Calculations on a 2D slab of BiSbS3 with PBE+D3(BJ) yield a calculated VBM–CBM gap of 1.13 eV.
Calculations on a neutral vacant N site (VN) in hexagonal ZrN (zirconium(III) nitride) (P63/mmc, No. 194) (calculated in a cell of 36 atoms) with r²SCAN yield a mean density of states in a window of roughly ±0.4 eV centred on EF of 0.282 states/eV per atom.
Calculations on orthorhombic Fe3Co5Pt8 (Amm2, No. 38) with MACE-MPA-0 (machine-learned potential) yield a modulus of rigidity (Hill average) of 101.9 GPa and a Young's modulus (Voigt–Reuss–Hill average) of 265.4 GPa.
With r²SCAN, we obtain for P-site S (SP) (next to 6 Os and 3 Zr) in trigonal ZrOsP (P31m, No. 157) (on 1 of 9 sublattice sites) a substitutional energy of 1.22 eV.
Calculations on monoclinic W2Mo2SeTe7 (Pm, No. 6) with r2SCAN+D3(BJ) yield an a-axis lattice constant of 6.218 Å, a b-axis lattice constant of 3.465 Å and a c lattice constant of 14.11 Å.
As measured, the (100) surface of Ga2O3 (C2/m) has an electron affinity of 4 eV (single crystal, (100) face, photoemission spectroscopy). Calculations on beta-gallium sesquioxide(100) (C2/m, No. 12) (slab thickness = 17.9 Å) with GGA-PBEsol yield a CBM depth below vacuum of 4.86 eV.
Calculations on L12 AlFe3(111) (slab thickness = 4.2 Å) with GGA-PBEsol yield a magnetic moment per atom of 1.78 μB per atom.
With LDA, we obtain for CuZnO2 (P3m1) a mean density of states in a window of roughly ±0.4 eV centred on EF of 0.701 states/eV per atom.
Experiment gives MnS (α, Fm-3m) an ordered moment of 5 μB (for Mn, low temperature, neutron diffraction). With LDA, we obtain for rhombohedral MnS (manganous sulfide) (R-3m, No. 166) a largest atomic spin magnetic moment of 3.846 μ_B.
Calculations on dhcp aluminium(0001) (slab thickness = 11.7 Å) with WC (remark: doubtful) yield a mean density of states in a window of roughly ±0.2 eV centred on EF of 0.464 states/eV per atom.
In the lab, ZrTe2 (P-3m1) shows a formation enthalpy of -294.1 kJ/mol (powder, 298.15 K, fluorine combustion calorimetry). Calculations on trigonal ZrTe2 (zirconium(IV) telluride) (P-3m1, No. 164) with WC (remark: doubtful: it includes the strain energy of another functional's geometry) yield an enthalpy of formation of -0.90 eV atom⁻¹.
Calculations on rhombohedral InCu3O2(0001) (R-3m, No. 166) (slab thickness = 9.7 Å) with WC (remark: doubtful: it includes the strain energy of another functional's geometry) yield a surface formation energy of 0.32 J/m^2.
Calculations on cubic Co3Au(111) (Pm-3m, No. 221) (slab thickness = 8.4 Å) with GGA-PBE yield a magnetic moment per atom of 1.35 μB per atom.
With MACE-MPA-0 (machine-learned potential), we obtain for orthorhombic HfZrTi2O8 (C222, No. 21) a volume per atom of 13.2 Å^3/atom.
Calculations on YSc4AlN6 (Cm) with MACE-MPA-0 (machine-learned potential) yield a K0 of 169 GPa.
Calculations on In-site Cd (CdIn) (site 3 of 3) in rhombohedral In3AlO6 (R3, No. 146) (on 1 of 12 sublattice sites) with r²SCAN yield a substitutional energy of 3.20 eV.
With r²SCAN, we obtain for a neutral vacant Si site (VSi) in FeB-type zirconium monosilicide (Si-rich environment, 32 atoms per supercell) (remark: doubtful: it includes the strain energy of another functional's geometry) an energy of formation of 2.90 eV.
With optB88-vdW, we obtain for GeSb2Te4 (R3m) a calculated VBM–CBM gap of 0.29 eV.
With LDA, we obtain for Ti-site vanadium (next to 3 C and 3 N) in trigonal Ti2HfCN2 (P3m1, No. 156) (dopant: V, 25%) a mean density of states in a window of roughly ±0.4 eV centred on EF of 0.393 states/eV per atom.
Calculations on orthorhombic Ta2VSi6 (C222, No. 21) with PET-MAD-S 1.6 (machine-learned potential) yield an enthalpy of formation of -0.45 eV atom⁻¹.
With GGA-PBEsol, we obtain for N-site C (CN) (site 2 of 2) in beta-trigermanium tetranitride (P63/m, No. 176) (dopant: C, 12.5%) (remark: doubtful) a calculated maximum gap around the Fermi energy of 0.903 eV.
Calculations on Sn-site Al (AlSn) in rhombohedral SnSb2Se2Te2 (R3m, No. 160) (on 1 of 4 sublattice sites) with rVV10 yield a substitutional energy of 0.07 eV.
With GGA-PBEsol, we obtain for rhombohedral TiSn3S4Te4 (R3m, No. 160) an a-axis lattice constant of 7.801 Å, a calculated density of 5.301 g/cm^3, an average distance from each atom to its closest neighbor of 2.611 Å and an average nearest-neighbor distance around Te (CN = 4) of 3.020 Å.
With LDA, we obtain for a 2D slab of orthorhombic WMoO6 (Amm2, No. 38) (thickness of 2 layers) (remark: doubtful) an electron work function of 9.03 eV.